First-principles data

| Compound | Space group | System | Method | Result | experiment |
|---|---|---|---|---|---|
| cinnabar mercury(II) telluride | - | +0.5% biaxial strain in the (0001) plane | PBE | volume 34 Å3/atom | unstrained HgTe (F-43m): volume = 34.01 Å³/atom (diffraction) |
| Ca3Mn2O7 | #36 | +3% uniaxial strain along [001] | LDA | net magnetization 0.5 μB/atom | - |